First-principles data

When Fe₂InO (space group I4₁/amd) is calculated with GGA-PBEsol (remark: not the ground state), the density of states N(E) averaged over approximately E_F ± 0.2 eV is 1.113 states/eV per atom and the maximum atom-resolved spin moment is 2.121 Bohr magnetons.

We ran r²SCAN on Ag2SiSeTe2 (space group Cmc21) and found that its length of lattice vector a is 13.14 Å, its lattice parameter b is 7.505 Å, its length of lattice vector c is 6.907 Å, its mass density is 5.638 g cm⁻³, its mean distance to the closest neighbouring atom is 2.508 Å and its shortest Si–neighbor distance in the first coordination shell is 2.358 Å.

We ran LDA on rosiaite (PbSb₂O₆) (-1.5% biaxial strain in the (0001) plane) and found that its cell volume per atom is 14 Å³/atom. Experiment gives unstrained PbSb2O6 (P-31m) a volume of 14.49 Å³/atom (diffraction).

We ran r2SCAN+rVV10 on ordered ZrSe₁.₆Te₀.₄ (space group P3m1) (-1% biaxial strain in the (0001) plane) and found that its length of lattice vector a is 3.788 Å, its length of lattice vector c is 31.80 Å, its mass density is 5.644 g cm⁻³, its mean distance to the closest neighbouring atom is 2.713 Å, its shortest Se–neighbor distance in the first coordination shell is 2.664 Å and its largest Se–ligand distance in the first coordination shell is 2.695 Å.

We ran PBEsol+SOC on Au₂AlFeO₄ (space group R3̄m) and found that its magnetic moment per atom is 0.4 μB per atom.

We ran GGA-PBEsol on Ba3Mo2O9 (space group R-3m) (remark: without LO-TO splitting) and found that its highest optical phonon frequency at Γ is 824 cm⁻¹.

We ran PET-OMAD-S (machine-learned potential) on Au₂Ag₆P (space group Immm) and found that its compression modulus is 122 GPa.

We ran DSH on CsSrCaO₆Br (space group R3) (on the lattice of CsSrCaO6I) and found that its theoretical VBM–CBM gap is 5.1 eV.

We ran HSE12s on Ca₃TeO₆ (space group R3̄) and found that its theoretical minimum vertical band gap is 6.525 eV and its direction-averaged hole mass m_h (harmonic mean) is 2.284 m0.

We ran rev-vdW-DF2 on Mo₂Pt₂Se₇Te (space group P3m1) and found that its density of states N(E) averaged over approximately E_F ± 0.4 eV is 0.550 states/eV per atom.

When C₁₈H₁₂ClN₃O₃ (space group P1̄) is calculated with HSE06+D3, the length of lattice vector a is 5.741 Å, the lattice parameter b is 7.566 Å, the length of lattice vector c is 17.99 Å, the mass density is 1.548 g cm⁻³ and the mean distance to the closest neighbouring atom is 1.195 Å. Experiment gives it a = 5.882, b = 7.542, c = 18.054 Å (single crystal, 293 K, single-crystal X-ray diffraction, on the paper's own axes).

We ran GGA-PBEsol on AlAsO4 (space group C2221) (-3% biaxial strain in the (001) plane) and found that its direction-averaged hole mass m_h (harmonic mean) is 2.590 m0, its strain energy per atom is 4.246 meV atom⁻¹ and its average in-plane normal stress (+ tensile, − compressive) is -1.189 GPa.